Simulation summary

| crystal | space group | case | method | remark | result | experiment |
|---|---|---|---|---|---|---|
| monoclinic ordered W0.5Mo4.5Ge3 | No. 5 | vanadium at the molybdenum position (6-fold site), on 1 of 18 sublattice sites | r²SCAN | - | a 11.01 Å; cell parameter along the b axis 9.829 Å; c-axis lattice parameter 4.953 Å; average bond length at the dopant site (6 nearest neighbors) 2.543 Å; volume change per atom -0.640 % | - |
| triclinic Fe4Pt5Ni4 | No. 2 | neutral nickel-on-platinum antisite (NiPt) (next to 4 Fe and 8 Pt), 26-atom supercell | mBEEF | - | density of states within about 0.4 eV of the Fermi energy 0.651 states/eV per atom; spin polarization P close to the Fermi level -54.84 %; net μ_spin per cell 36.12 μ_B; maximum atom-resolved spin moment 3.301 μ_B | - |
| tetragonal Sr2Ag | No. 140 | - | HSE06 | - | density of states within about 0.2 eV of the Fermi energy 0.718 states/eV per atom | - |
| rhombohedral KAg3ZrSeS3 | No. 160 | - | MACE-MPA-0+D3(BJ) (machine-learned potential) | - | volume 26.0 Å^3/atom | - |
| orthorhombic ordered TiTa0.5Nb0.5Al5Hg | No. 25 | closely spaced dopants | PBEsol | - | density of states within about 0.4 eV of the Fermi energy 0.504 states/eV per atom; binding energy Eb of the defect pair (negative for attraction) -0.714 eV | - |
| tetragonal Nb2VSi2 | No. 127 | - | r²SCAN | - | volume 15.0 Å^3/atom | - |
| tetragonal Ca4InSnGe4 | No. 83 | - | PBEsol | - | formation energy -0.60 eV atom⁻¹ | - |
| HfZr3Sb2P2 | P3m1 | - | rev-vdW-DF2 | - | density of states within about 0.4 eV of the Fermi energy 0.304 states/eV per atom | - |
| monoclinic SrTlO2Br | No. 11 | (010) surface, 4.4 Å thick | MACE-MPA-0 (machine-learned potential) | - | γ_surf 0.35 J/m² | - |
| monoclinic Pb2HgS2I2 | No. 12 | (010) surface, 8.9 Å thick | HISS | - | electron affinity (EA) 3.18 eV | - |
| monoclinic MgCoF5 | No. 15 | neutral vacant cobalt site (VCo), 28-atom supercell | r²SCAN | not the ground state | mean outward relaxation of the nearest neighbours around the defect 0.119 Å; maximum host-atom displacement 0.710 Å | - |
| tetragonal Pt5InGe | No. 123 | copper at the platinum position (CuPt) (12-fold site), on 1 of 20 sublattice sites | MACE-MPA-0 (machine-learned potential) | - | substitutional energy 0.17 eV | - |
| tetragonal copper(I) tetraiodomercurate(II) | No. 111 | neutral hydrogen at an interstitial site (H(i)), 28-atom supercell | r2SCAN+D3(BJ)-ATM | - | net μ_spin per cell 1 μ_B; maximum atom-resolved spin moment 0.199 μ_B | - |
| monoclinic ordered In0.5Al0.25Ga0.25S | No. 5 | - | PET-OMat-S (machine-learned potential) | - | formation energy -0.70 eV atom⁻¹ | - |
| Fe6Co5Ni | P-3m1 | (10-10) surface, 10.3 Å film | SOGGA | - | net magnetization 2.16 μB/atom | - |
| monoclinic Cs3BAs2 | No. 15 | (110) surface, 13.5 Å thick | EV93 | - | VBM depth below vacuum 2.19 eV | - |
| monoclinic Sc2Ni2Si | No. 15 | (010) surface, 5.0 Å thick | r²SCAN | - | mean distance to the closest neighbouring atom 2.374 Å; distance between the top and bottom atomic planes of the slab 3.776 Å; closest atom–atom distance 2.242 Å | - |
| CaY2Ru | P4/mmm | (110) surface, 4.8 Å film | r²SCAN | - | work function φ 3.10 eV | - |
| monoclinic NiAu2 | No. 12 | (001) surface, 13.4 Å thick | HISS | doubtful: it includes the strain energy of another functional's geometry | γ_surf 0.92 J/m² | - |
| RhCu3Ga3 | P63/m | (0001) surface, 4.1 Å film | r²SCAN | - | γ_surf 1.17 J/m² | - |
| monoclinic silver metaborate | No. 15 | - | MACE-MPA-0+D3(BJ) (machine-learned potential) | - | formation energy -1.60 eV atom⁻¹ | - |
| Ta2Si | I4/mcm | Lu substituting for Ta, 1 in 16 | r²SCAN | - | substitutional energy 0.62 eV | - |
| tetragonal Sr2Pd | No. 140 | (101) surface, 5.1 Å thick | LDA | - | density of states within about 0.2 eV of the Fermi energy 0.447 states/eV per atom | - |
| Sc2Zr2O7 | C2/m | - | SevenNet-0 (machine-learned potential) | - | formation energy -3.34 eV atom⁻¹ | - |
| ScHfTi2Sb2 | I4mm | (100) surface, 9.9 Å film | r2SCAN+SOC | doubtful: it includes the strain energy of another functional's geometry | γ_surf 1.65 J/m² | - |
| SrAl4O7 | C2/c | Na substituting for Al (site 1 of 2), 1 in 8 | r2SCAN+rVV10 | - | computed widest gap in the density of states around EF 3.513 eV; computed E_LUMO − E_HOMO 0.891 eV | SrAl4O7 (C2/c): optical gap = 5.11 eV (powder, doped with 15% Dy3+, combustion synthesis, UV absorption) |
| tetragonal CdIn2SiAs4 | No. 121 | neutral cadmium-on-indium antisite (CdIn), 32-atom host supercell, chemical potentials taken from the elemental phases | PBEsol | - | formation energy E_f 0.80 eV | - |
| orthorhombic HfZr4CN4 | No. 44 | (010) surface, 6.8 Å thick | HSE06 | doubtful | density of states within about 0.2 eV of the Fermi energy 0.179 states/eV per atom | - |
| tetragonal Sr2LaMn2O7 | No. 139 | - | r2SCAN+rVV10 | - | density of states within about 0.4 eV of the Fermi energy 0.082 states/eV per atom; spin polarization P close to the Fermi level 98.47 %; maximum atom-resolved spin moment 3.071 μ_B | ordered moment = 2.63 μB (bilayer Ruddlesden-Popper, tetragonal, type-A AFM, for Mn, 20 K, single crystal neutron diffraction) |
| monoclinic ordered MgAg2Sn0.5Ge0.5Se4 | No. 5 | - | HSE06 | - | energy at which optical absorption first reaches 10 per micrometre 2.415 eV; spectral reflectance at 589 nm 24.27 %; refractive index n (λ = 589 nm) 2.911; imaginary part of the refractive index at 589 nm 0.283; refractive index n (λ = 193 nm) 2.470; imaginary part of the refractive index at 193 nm 1.341 | - |
| tetragonal SrHfPd2 | No. 123 | neutral vacant palladium site (VPd), 32-atom host supercell, chemical potentials taken from the elemental phases | PET-OMAD-S (machine-learned potential) | - | formation energy E_f 2.06 eV | - |
| orthorhombic La3Cu | No. 62 | lutetium at the lanthanum position (LuLa) (15-fold site), on 1 of 24 sublattice sites | WC | doubtful: it includes the strain energy of another functional's geometry | substitutional energy 0.05 eV | - |